Calculated properties

GGA-PBE gives ferric oxide in R3̄c (-1% uniaxial deformation along [0001]) a mean transverse strain of 0.375 %. PBE+D3(BJ) gives ordered TiNCl₀.₅Br₀.₅ in Pmm2 (ε_biax = +1.5% in the (001) plane, all other strains zero) an energy relative to the unstrained cell of 5.680 meV/atom and a mean in-plane stress, positive in tension of 3.538 GPa. DFT-LDA predicts that BiSb₃Se₂Te₄ in R3m (remark: doubtful: it includes the strain energy of another functional's geometry) has a formation energy of -0.18 eV/atom. GGA-PBE gives orthorhombic nickel monosilicide in Pnma ((001)-plane biaxial strain: -3%) a lattice constant a of 4.991 Å, a lattice constant b of 3.288 Å, a lattice constant c of 5.792 Å, a density of 6.065 g/cm³, a mean distance to the nearest neighbour of 2.267 Å and a shortest distance from Ni to its first shell of neighbours of 2.267 Å. As measured, NiSi (orthorhombic Pnma) has a = 5.178, b = 3.331 Å (Pnma setting, powder XRD, on the paper's own axes). As measured, unstrained NiSi (B31 (MnP type), Pnma) has a density of 5.86 g/cm³. r2SCAN meta-GGA predicts that CaY in Pm3̄m (-3% uniaxial deformation along [110]) has a lowest optical phonon at the zone centre (negative if imaginary) of 171.7 cm⁻¹. WC gives a 2D slab of nickel oxide (+2.4% in-plane uniaxial strain perpendicular to the shortest lattice vector) a magnetic moment of 0.54 μB/atom. PBE+U gives KMnP3O9 in P-6c2 a volume of 14.5 Å³/atom. SevenNet-l3i5 (machine-learned potential) predicts that ScCu3In2O6 in C2/m has a bulk modulus of 122 GPa. GGA-PBE gives NaSnP in P63mc a volume of 26.2 Å³/atom. PET-MAD-S 1.6 (machine-learned potential) predicts that monoclinic zinc tungstate ([100], [010] shear strain component = +4.5%) has an energy relative to the unstrained cell of 1.212 meV/atom and a shear stress of 0.927 GPa. PET-OMat-S+D3(BJ) (machine-learned potential) predicts that ordered Sn₀.₁₂₅Si₀.₈₇₅C in P3m1 ([0001], [11̄00] shear strain component = +4.5%) has an energy relative to the unstrained cell of 9.303 meV/atom and a shear stress of 6.124 GPa. PET-MAD-S 1.6 (machine-learned potential) predicts that ordered In₀.₅Al₀.₅P in P3m1 (in the InAlAs₂ lattice) has an elastic constant C44 of 31.13 GPa, a Poisson's ratio (Hill average) of 0.201, a longitudinal speed of sound in a polycrystal of 5.403 km/s, a transverse speed of sound in a polycrystal of 3.305 km/s and an elastic Debye temperature of 368.6 K. HSE06@PBE predicts that MgCd₂S₃ in P6₃mc (4.5 GPa) has a computed band gap of 2.75 eV. r2SCAN meta-GGA gives ordered Ta₁.₅Nb₁.₅Ga in Pmm2 a density of states within about 0.2 eV of the Fermi level of 1.221 states/eV per atom. GGA-PBE predicts that Sn3C2Ge in P3m1 (-2.4% biaxial strain in the (0001) plane) has a computed band gap of 0.00 eV. GGA-PBEsol predicts that nickel disilicide in P3̄m1 (in the NiAl₂ lattice) (remark: doubtful) has a mean Fermi velocity of 7.855 10⁵ m/s. SevenNet-0 (machine-learned potential) predicts that YCo4Ni in P-6m2 (remark: without LO-TO splitting) has a highest zone-center phonon of 277 cm-1. GGA-PBE gives SnSi₅C₆ in C2 an electron effective mass of 0.29 m_e. DFT-LDA predicts that HfWTi₂O₈ in C222 has a density of states within about 0.4 eV of the Fermi level of 0.539 states/eV per atom, a spin polarisation near the Fermi level of 28.70 % and a largest spin moment on one atom of 0.255 μB. HSE06 hybrid DFT gives wurtzite MgSe in P63mc a computed smallest direct gap of 3.655 eV. When MgSe (zincblende, F-43m) is measured, the band gap is 4.0 eV. GGA-PBE predicts that Mn3GaN in Pm-3m (spins alternating (111) planes) has a density of states within about 0.4 eV of the Fermi level of 0.751 states/eV per atom, a largest spin moment on one atom of 1.712 μB and an energy relative to the ferromagnetic start of -30.52 meV per Mn atom. In experiments on Mn3GaN (cubic, Pm-3m), the ordered moment is 2.34 μB (for Mn, 4.2 K). GGA-PBE gives rock-salt indium nitride a bulk modulus of 160 GPa. Measurements on InN (Fm-3m) find a bulk modulus of 163 GPa (rock-salt, high-pressure phase, zero-pressure value, energy-dispersive XRD). GGA-PBEsol predicts that ordered InAl₀.₅Ga₀.₅O₃ in R3 (12 GPa) has an electron effective mass of 0.26 m_e. revPBE predicts that Ba₂TiSnO₆ in Pmm2 (12 GPa) (remark: doubtful) has a hole mass (harmonic mean over directions) of 1.095 m_e. DFT-LDA predicts that ordered W₀.₅Mo₀.₅N in Pmma (uniaxial strain ∥ [010]: +3%, transverse dimensions constant) has a density of states within about 0.2 eV of the Fermi level of 0.434 states/eV per atom. PET-OMat-S (machine-learned potential) gives tungsten trioxide in Pm3̄m (ε_biax = +1.5% in the (001) plane, all other strains zero) an energy relative to the unstrained cell of 11.99 meV/atom and a mean in-plane stress, positive in tension of 8.643 GPa. HSE06@PBE gives germanium carbide in P6₃/mmc a computed smallest direct gap of 1.965 eV. GGA-PBE gives Sn₅Ge₇ in P3 a lattice constant a of 7.488 Å, a lattice constant c of 7.136 Å, a density of 5.280 g/cm³ and a mean distance to the nearest neighbour of 2.600 Å. r2SCAN+SOC gives LuOs₃B₂ in P6/mmm a density of states within about 0.2 eV of the Fermi level of 0.512 states/eV per atom. r2SCAN meta-GGA predicts that NiZn in P4/mmm (in the PdZn lattice) has a computed band gap of 0.00 eV. DFT-LDA gives SnSi3 in R-3m (on the lattice of GeSi3) (remark: without LO-TO splitting) a highest zone-center phonon of 560 cm-1. HSE06@PBE gives aluminum nitride in P6₃/mmc (2 GPa) a computed smallest direct gap of 3.784 eV. In the lab, AlN (F-43m) shows a smallest direct gap of 5.93 eV (film, spectroscopic ellipsometry).